## Hg₂LaNaO₁₂Ti₄ in Imm2, no. 44, NM calculation
r2SCANh results
computed min. direct gap: 2.93 eV
ρ_calc: 6.93 g/cc

## AgScTe₂ in R3m, no. 160
HSE06 results
computed min. direct gap: 1.88 eV
ρ_calc: 5.78 g/cc
energy above the convex hull of competing phases: -14 meV/atom

## B₂MoS₄ in R3m, no. 160
HSE06 results
computed min. direct gap: 2.47 eV

## Ga₂O₇Ti₂ in I4/m, no. 87
HSE06 results
computed min. direct gap: 3.76 eV

## defect chalcopyrite CdAl2Te4 in I-4
HSE06 results
computed min. direct gap: 2.58 eV

## Hf2SnGeO8 in I-42m
r2SCAN results
computed min. direct gap: 3.40 eV

## AgBiC₂O₆ in R3m, no. 160
HSE06 results
computed min. direct gap: 3.96 eV

## AlBaGaO₄ in P2₁, no. 4
HSE06 results
computed min. direct gap: 5.51 eV

## MoO₆PbTi in P3, no. 143
r2SCANh results
computed min. direct gap: 3.44 eV
ρ_calc: 5.96 g/cc

## CdZnGe2P4 in I-4
HSE06+D3 results
computed min. direct gap: 2.08 eV
computed energy gap including spin-orbit interaction: 1.95 eV
ρ_calc: 4.53 g/cc
energy above the convex hull of competing phases: 10 meV/atom

## diarsenic pentaselenide (As₂Se₅) in Fdd2, no. 43
HSE06 results
computed min. direct gap: 2.46 eV

## BBeCN₃ in P6₃/m, no. 176
HSE06 results
computed min. direct gap: 3.38 eV
ρ_calc: 1.81 g/cc

## baddeleyite-type niobium(V) oxynitride
HSE06 results
computed min. direct gap: 2.94 eV
computed energy gap including spin-orbit interaction: 2.81 eV
ρ_calc: 6.45 g/cc
energy above the convex hull of competing phases: -24 meV/atom
experiment: NbON (P21/c): band gap 2.1 eV (film), optical gap 2.1 eV (at an unstated temperature, on a film)

## Al2Ge3O9 in Cm
HSE06 results
computed min. direct gap: 4.39 eV
ρ_calc: 4.86 g/cc

## CdCl₆Mg₂ in P3̄1m, no. 162
HSE06+D3 results
computed min. direct gap: 5.85 eV
ρ_calc: 3.07 g/cc
energy above the convex hull of competing phases: 7 meV/atom

## Ba₃MgS₃Te₂ in P6₃/m, no. 176
HSE06 results
computed min. direct gap: 1.39 eV

## Cr5O12 in P21/c
r2SCAN+U results
computed min. direct gap: 1.91 eV

## As₂Cd₃HgP₃Sb₃ in P1, no. 1
HSE06 results
computed min. direct gap: 0.52 eV
ρ_calc: 6.00 g/cc
energy above the convex hull of competing phases: 70 meV/atom

## InLiP₂Zn in P4̄m2, no. 115
HSE06 results
computed min. direct gap: 1.73 eV
ρ_calc: 4.20 g/cc
energy above the convex hull of competing phases: 24 meV/atom

## half-Heusler InLiSi
r2SCAN+rVV10 results
computed min. direct gap: 1.05 eV

## As₄PdS₂Se₆Tl₂ in P1̄, no. 2
HSE06 results
computed min. direct gap: 1.61 eV
computed energy gap including spin-orbit interaction: 1.49 eV

## Ag2HgSiTe4 in I-4
HSE06 results
computed min. direct gap: 1.12 eV

## BiAl2Se4 in P4/nnc
HSE06 results
computed min. direct gap: 3.06 eV

## spinel calcium indium sulfide
HSEsol results
computed min. direct gap: 2.77 eV
ρ_calc: 3.91 g/cc
energy above the convex hull of competing phases: 66 meV/atom
experiment: optical gap 2.03 eV (powder, direct, hydrothermal microspheres, UV-Vis DRS Tauc plot), density 4.1 g/cm³ (spinel)

## MgP₂Sn in P4̄m2, no. 115
HSE06 results
computed min. direct gap: 1.43 eV

## O₄VW in P2/c, no. 13
HSEsol results
computed min. direct gap: 1.48 eV
ρ_calc: 7.64 g/cc
energy above the convex hull of competing phases: 66 meV/atom

## GaLiMo₂O₈W in Cm, no. 8
HSE06 results
computed min. direct gap: 2.55 eV
computed energy gap including spin-orbit interaction: 2.55 eV
ρ_calc: 7.27 g/cc
energy above the convex hull of competing phases: 23 meV/atom

## Mg₂N₂Zn in P3m1, no. 156
r2SCAN results
computed min. direct gap: 1.09 eV

## GaSe₃ in P1̄, no. 2
HSE06 results
computed min. direct gap: 2.76 eV
ρ_calc: 3.87 g/cc
energy above the convex hull of competing phases: 25 meV/atom

## calcium dicarbide (CaC₂) in I4/mmm, no. 139
HSE06 results
computed min. direct gap: 3.76 eV

## MgS₃Zn₂ in Imm2, no. 44
HSE06 results
computed min. direct gap: 3.74 eV

## Au₃Ba₃InO₆ in R3̄m, no. 166
r2SCAN results
computed min. direct gap: 1.98 eV